Computed values

Compound, Symmetry, Case, Method, Remark, Result, expt.
CoBr2, -, nanosheet, MS2, -, ionization energy 6.12 eV, -
NbMo5N6, P-3m1, -, PET-OMat-S (machine-learned potential), -, volume 10.2 Å³/atom, -
ZrSSe, -, nanosheet, WC, -, theoretical smallest direct gap 1.192 eV, -
La4HfTi3O14, R-3m, -3.6% biaxial strain in the (0001) plane, r2SCAN, -, theoretical smallest direct gap 3.545 eV, -
TiGeO4, Pnc2, -, MACE-MPA-0 (machine-learned potential), -, volume 10.0 Å³/atom, -
rutile-type NbO2, -, keeping the HfO2 lattice, PBE, -, mean distance to the nearest neighbour 2.071 Å; mean distance from the Nb site to its 6 nearest neighbours 2.099 Å, -
Ge2C, P3m1, at 6 GPa, GFN1-xTB (tight binding), -, volume 15.5 Å³/atom, -
B3P2As, I-4m2, -, MACE-MPA-0+D3(BJ) (machine-learned potential), without LO-TO splitting, top optical phonon 599 cm-1, -
MoP, P-6m2, -1.5% biaxial strain in the (0001) plane, CHGNet 0.3.0 (machine-learned potential), -, volume 14.4 Å³/atom, unstrained MoP (P-6m2): volume = 14.35 Å³/atom (diffraction)
InCrV2O8, C2/m, -, PBEsol, -, net moment 0.25 μB/atom, -
Mg3CdZn2O6, Cm, -, PBEsol, doubtful, hole mass (harmonic mean over directions) 0.962 m_e, -
MoSe2, -, "nanosheet, in-plane uniaxial ε = +2.4%, ⊥ shortest lattice translation, other dimensions kept constant", HSE03, -, ionization energy 5.66 eV, -
Ta2NbAl9, C2/m, -, MACE-MPA-0 (machine-learned potential), without LO-TO splitting, top optical phonon 380 cm-1, -
TlInTe3, R3m, -, LDA, -, lowest optical phonon at the zone centre (negative if imaginary) 41.43 cm⁻¹, -
SiGe, P3m1, biaxially strained by +3% in the (0001) plane, PBEsol, -, volume 22.5 Å³/atom, -
A15 Mo3Al, Pm-3n, -, PBE, -, lowest optical phonon at the zone centre (negative if imaginary) 156.9 cm⁻¹, -
B2 CoAl, Pm-3m, at a pressure of 9 GPa, PBEsol, -, volume 10.9 Å³/atom, -
AlBN2, P3m1, +2% biaxial strain in the (0001) plane, GLLB-SC, -, mean electron mass 0.38 m_e, -
vacancy-ordered double perovskite Cs2TeCl6, Fm-3m, biaxially strained by -2% in the (001) plane, HSE06@PBE, -, theoretical band gap 3.39 eV, "unstrained Cs2TeCl6 (Fm-3m): optical gap = 3.15 eV (powder, 300 K, UV-vis absorption)"
CuGaS2, P4/mmm, "+3% uniaxial strain along [001], other dimensions held", PBEsol, -, theoretical band gap 0.00 eV, unstrained CuGaS2 (I-42d): band gap = 2.43 eV
Al8Te3Se2S3, P4mm, -, PBE, -, density 3.418 g/cm³; mean distance to the nearest neighbour 2.683 Å; lattice constant a 3.393 Å; lattice constant c 36.00 Å; mean distance from the Al site to its first shell of neighbours 3.264 Å, -
Mg3ScAg4, Im-3m, -, MS2, -, density of states at the Fermi level 0.569 states/eV per atom, -
GeSe, -, "nanosheet, keeping the GeS lattice", PBE, -, mean distance to the nearest neighbour 2.563 Å; height between the outermost atoms 2.541 Å; mean distance from the Se site to its 3 nearest neighbours 2.565 Å, -
Ga2AlBP4, Pm, biaxially strained by -4.5% in the (001) plane, RPBE+D3, -, "energy relative to the unstrained cell 51.87 meV/atom; mean in-plane stress, positive in tension -10.54 GPa", -